Simulation summary

Formula & Space group & System & expt. & Method & Result \\
\hline
MnSO4 & Cmcm & spins alternating (001) planes & MnSO4 (Cmcm): ordered moment 4.8 μB (for Mn, 4.2 K, neutron powder diffraction) & DFT-PBEsol & largest spin moment on one atom 4.072 μB; energy relative to the ferromagnetic start -23.01 meV per Mn atom \\
LiLaBi2 & P4/nmm & -0.75% uniaxial strain along [110] & - & PW91 & calculated band gap 0.00 eV \\
ordered W₀.₅Mo₀.₅Se₂ & - & freestanding sheet, εyy = +3.6%, other strain components zero, y in-plane and ⊥ shortest lattice vector & - & DFT-PBEsol & energy relative to the unstrained cell 13.74 meV/atom; uniaxial stress, positive in tension 3.950 N/m \\
rhombohedral ordered Cd₀.₅Hg₀.₅S & R3m, #160 & (0001)-plane biaxial strain: -1.2% & - & DFT-r2SCAN & energy relative to the unstrained cell 2.339 meV/atom; mean in-plane stress, positive in tension -1.145 GPa \\